First-principles data

## Pb2HfTiO6 (P4/mmm)
GGA-PBEsol results
hole effective mass (harmonic mean over directions): 0.426 m0

## rhombohedral LaGaO$_{3}$ (R-3c, no. 167)
PET-OMAD-S (machine-learned potential) results
volume: 11.9 Å3/atom
observed: volume = 11.91 Å³/atom (diffraction)

## Ni$_{3}$Al$_{7}$ (Im-3m, no. 229)
EAM (force field) results
bulk modulus B: 93 GPa

## Bi$_{3}$AlO$_{6}$ (Cm, no. 8)
SCAN results
remark: doubtful
hole effective mass (harmonic mean over directions): 0.894 m0

## Ru$_{3}$Sb (Pmmn, no. 59)
GGA-PBE results
density of states N(E) averaged over approximately E$_{F}$ ± 0.2 eV: 0.976 states/eV per atom
arithmetic mean of the Voigt and Reuss shear moduli: 68.11 GPa
VRH Young's modulus: 185.5 GPa
isotropic Poisson ratio (VRH): 0.362
polycrystalline longitudinal elastic wave velocity v$_{l}$: 5.264 km/s
speed of sound (shear waves, polycrystal): 2.450 km/s

## rock-salt CsBr, biaxially strained by -4.5% in the (001) plane
MACE-MPA-0 (machine-learned potential) results
lowest ω$_{opt}$(Γ) (< 0 if imaginary): 57.73 cm⁻¹

## HfTiN$_{2}$ (P-6m2, no. 187)
GGA-PBE results
remark: doubtful
average Fermi velocity: 4.183 10⁵ m/s

## Al$_{2}$PSb (R3m, no. 160)
revTPSS results
computed band gap E$_{g}$: 0.53 eV

## ScCo$_{8}$Ni$_{3}$Ga$_{4}$ (R-3m, no. 166)
GGA-PBE results
net magnetization: 0.52 μ_B/atom

## TiSi$_{2}$C$_{3}$ (P3m1, no. 156), biaxially strained by -0.75% in the (0001) plane
DFT-LDA results
effective mass of electrons: 1.11 m0

## LaNiGa$_{2}$ (Cmmm, no. 65), under an applied pressure of 12 GPa
r²SCAN results
density of states N(E) averaged over approximately E$_{F}$ ± 0.2 eV: 0.629 states/eV per atom

## MgZnO2 (R3m), +1.5% biaxial strain in the (0001) plane, other dimensions held
WC results
lowest ω$_{opt}$(Γ) (< 0 if imaginary): 119.7 cm⁻¹

## PdZnAl$_{6}$ (Pmmm, no. 47), -3% strain along [100], no Poisson relaxation
GGA-PBEsol results
density of states N(E) averaged over approximately E$_{F}$ ± 0.2 eV: 0.324 states/eV per atom
strain energy: 5.997 meV per atom
applied uniaxial stress (σ > 0 for tension): -4.600 GPa

## Co$_{2}$Ni$_{3}$Cu$_{3}$ (P4mm, no. 99)
EAM (force field) results
lowest ω$_{opt}$(Γ) (< 0 if imaginary): 73.35 cm⁻¹

## C (Fd-3m, no. 227), -3% strain along [001], no Poisson relaxation
MACE-MPA-0 (machine-learned potential) results
lowest ω$_{opt}$(Γ) (< 0 if imaginary): 1193 cm⁻¹

## Hf$_{5}$Zr$_{2}$C$_{7}$ (C2/m, no. 12)
PET-OMAD-S (machine-learned potential) results
volume: 12.4 Å3/atom

## Sr$_{2}$PbGeO$_{6}$ (Fm-3m, no. 225)
DFT-LDA results
volume: 12.8 Å3/atom

## GeSi$_{5}$ (P3m1, no. 156), biaxially strained by -2% in the (0001) plane
GFN1-xTB (tight binding) results
remark: doubtful: the gap is so narrow that the bands may be inverted
effective mass of electrons: 0.47 m0

## In$_{2}$AlSb$_{2}$As (P3m1, no. 156)
GGA-PBEsol results
volume: 30.6 Å3/atom

## B1 SiC
PET-MAD-S 1.6 (machine-learned potential) results
volume: 8.2 Å3/atom
observed: SiC (51-layer polytype, R3m): volume = 10.34 Å³/atom (diffraction)

## α-CsReO$_{4}$
GGA-PBEsol results
formation energy from the elements: -1.86 eV atom⁻¹
observed: CsReO4 (Pnma): formation enthalpy = -1076 kJ/mol (298 K)

## MgSnAs$_{2}$ (I-42d, no. 122), at the lattice parameters of MgGeAs$_{2}$
HSE06@PBE results
computed direct gap E$_{g}$,dir: 1.630 eV

## cubic LaAlO$_{3}$, biaxially strained by +4.5% in the (111) plane
GGA-PBEsol results
computed direct gap E$_{g}$,dir: 3.134 eV
observed: unstrained LaAlO3 (perovskite, R-3c): band gap = 5.6 eV

## Hf$_{2}$TiVO$_{8}$ (Cm, no. 8), +2% biaxial strain in (100), no Poisson relaxation
r²SCAN results
mean nearest-neighbor separation: 1.904 angstrom
min. V–1NN distance: 1.742 angstrom
maximum distance from V to its first-shell neighbors: 2.242 angstrom

## MnV$_{2}$O$_{6}$ (C2/m, no. 12), under an applied pressure of 12 GPa
DFT-LDA results
max. atomic spin moment m$_{s}$: 3.724 μ_B

## AuGaSSe (R3m, no. 160)
PBE+D4 results
density of states N(E) averaged over approximately E$_{F}$ ± 0.2 eV: 0.182 states/eV per atom
average Fermi velocity: 3.374 10⁵ m/s

## epsilon-NbN, initialized in form 1 of P63/mmc
r²SCAN results
volume: 10.8 Å3/atom
observed: NbN (Fm-3m): volume = 10.47 Å³/atom (diffraction)

## LuGaAl2O6 (R3)
GGA-PBE results
effective mass of electrons: 0.36 m0

## Sn4Ge9Si3 (Cm), -1% biaxial strain in the (100) plane
GFN1-xTB (tight binding) results
strain energy: 2.055 meV per atom
average in-plane stress (σ$_{xx}$ + σ$_{yy}$)/2 (tensile > 0): -1.313 GPa

## Cr2O3 (R-3c), -2.25% uniaxial strain along [0001], other dimensions held
GGA-PBEsol results
net magnetization: 0.00 μ_B/atom

## CoZr$_{3}$Ni$_{2}$Si$_{3}$ (P3m1, no. 156), biaxially strained by -3% in the (0001) plane
PET-MAD-S 1.6 (machine-learned potential) results
strain energy: 15.00 meV per atom
average in-plane stress (σ$_{xx}$ + σ$_{yy}$)/2 (tensile > 0): -5.134 GPa

## Fe$_{3}$Pb (Fm-3m, no. 225)
GGA-PBEsol results
volume: 13.7 Å3/atom